DFT results

crystal	symmetry	system	theory	result	experiment
Sc2In2AlN5	R-3m	-	PBEsol	long-wavelength refractive index (mean over directions) 2.983	-
Cu2SnSb	R3m	-	r2SCAN	density 7.669 g/cm³; mean distance to the nearest neighbour 2.661 Å; lattice constant a 4.054 Å; lattice constant c 16.77 Å; mean distance from the Cu site to its 7 nearest neighbours 2.715 Å	-
Al7 As2 Sb5	No. 160	-2% axial strain in the [11-20] direction	HSE06	volume 27.2 Å³/atom	-
Al2 As4 Ga3 P1	No. 160	-0.8% axial strain in the [11-20] direction	HSE06	volume 22.3 Å³/atom	-
Ge3 Pt2 Ti1	No. 6	-	r2SCAN	density 10.72 g/cm³; mean distance to the nearest neighbour 2.499 Å; lattice constant b 3.784 Å; β of the conventional cell 114.0 °; mean distance from the Ti site to its 7 nearest neighbours 2.695 Å	-
Be1 O4 Zn3	No. 115	-	r2SCAN	hole mass (harmonic mean over directions) 0.738 m_e	-
boron nitride (BN)	No. 187	-	DD-RSH-CAM	theoretical smallest direct gap 7.176 eV	BN (hexagonal (h-BN), P63/mmc): smallest direct gap 6.45 eV (film, doped, 300 K, photocurrent excitation spectroscopy)
Al3 As1 Ga1 N3	No. 156	(0001) in-plane biaxial strain of -1.6%	LDA	density of states within about 0.2 eV of the Fermi level 0.190 states/eV per atom; mean in-plane stress, positive in tension -3.548 GPa	-